Compound, Space group, Case, Functional, Remark, Result, observed
BaRhPtIn2, "P4/nmm, #129", "neutral V(Ba) center, 30-atom cell", GGA-PBEsol, -, DOS near E_F (about ±0.4 eV) 0.485 states/eV per atom, -
SrFeB, "P4/nmm, #129", "La(Sr) center, 1 in 8", MS-B86bl, -, DOS near E_F (about ±0.4 eV) 0.610 states/eV per atom; spin polarization near E_F -30.75 %; total magnetization of the cell 6.9 Bohr magnetons; largest on-site spin moment 0.968 Bohr magnetons, -
triclinic copper(II) tungstate, "P-1, #2", -, vdW-DF-C09, not the ground state, DOS near E_F (about ±0.4 eV) 0.405 states/eV per atom; largest on-site spin moment 0.000 Bohr magnetons, "ordered moment 0.67 μB (triclinic cuproscheelite, for Cu)"
SrPtCu4, "P-6m2, #187", "Ca(Sr) center, 1 in 6", r²SCAN, -, DOS near E_F (about ±0.4 eV) 0.274 states/eV per atom, -
Ta2W2S7Te, "P1, #1", "Sc(Ta) center (4-fold site), 1 in 4", r²SCAN+D3(BJ), -, DOS near E_F (about ±0.4 eV) 0.416 states/eV per atom, -
In9GaSn2, P4/mmm, "neutral Sn-on-In antisite (site 2 of 4), 24-atom cell", r²SCAN+rVV10, -, DOS near E_F (about ±0.4 eV) 0.467 states/eV per atom, -
La3Pd3Ag3Al5Ga, Cm, close pair, r²SCAN, -, DOS near E_F (about ±0.4 eV) 0.606 states/eV per atom; energy change ΔE on forming the pair from isolated defects 0.010 eV, -
MgAu6Zn5, "C2/m, #12", "neutral V(Zn) center (site 2 of 3), 24-atom cell", r²SCAN+SOC, doubtful, DOS near E_F (about ±0.4 eV) 0.242 states/eV per atom, -